Simulation summary

formula  symmetry  functional  remark  result  experiment
tetragonal tungsten bronze K₃W₅O₁₅  -  DFT-r2SCAN  the magnetic order is undecided  largest atomic magnetic moment 0.04 μB; μ_0M_s 0.01 T; abs((N_↑ − N_↓)/(N_↑ + N_↓)) at E_F 18 %  -
tetragonal V₃O₄  I4₁/amd  r2SCAN+U  -  largest atomic magnetic moment 1.81 μB; μ_0M_s 0.00 T; FM stabilisation energy against the most favourable competing order -68 meV per magnetic atom  -
triclinic K₂PdCr₉S₁₆  P1̄  DFT-r2SCAN  -  largest atomic magnetic moment 2.77 μB; μ_0M_s 0.00 T; FM stabilisation energy against the most favourable competing order -20 meV per magnetic atom  -
Mn2IrPt  P4/mmm  DFT-r2SCAN  -  largest atomic magnetic moment 3.79 μB; μ_0M_s 0.00 T; abs((N_↑ − N_↓)/(N_↑ + N_↓)) at E_F 0.0 %; FM stabilisation energy against the most favourable competing order -117 meV per magnetic atom  -
Y4Pd3  C2/m  DFT-r2SCAN  -  largest atomic magnetic moment 0.11 μB; μ_0M_s 0.03 T; abs((N_↑ − N_↓)/(N_↑ + N_↓)) at E_F 9 %; FM stabilisation energy against the most favourable competing order 18 meV per magnetic atom  -
monoclinic iron trichloride (FeCl₃)  C2/m  r2SCAN+U  -  largest atomic magnetic moment 3.84 μB; μ_0M_s 0.00 T; FM stabilisation energy against the most favourable competing order -27 meV per magnetic atom  FeCl3 (R-3): ordered moment = 4.3 μB (for Fe, 4.2 K, neutron diffraction)
cubic ReP₂O₇  Pa3̄  DFT-r2SCAN  -  largest atomic magnetic moment 1.44 μB; μ_0M_s 0.00 T; FM stabilisation energy against the most favourable competing order -12 meV per magnetic atom  -
monoclinic Co₂ClF₅  C2  DFT-r2SCAN  -  largest atomic magnetic moment 2.94 μB; μ_0M_s 0.00 T; FM stabilisation energy against the most favourable competing order -141 meV per magnetic atom  -